Simulation summary

In-La-Pd compound InLaPd₂ (R-3m) by PET-MAD-S 1.6 (machine-learned potential) → volume 22.2 Å³/atom [experiment: InLaPd2 (P63/mmc): volume 21.84 Å³/atom (293 K, diffraction)]
ruthenium germanide RuGe₄ (P3₁21) by DFT-PBEsol (remark: without LO-TO splitting) → highest zone-center phonon 259 cm-1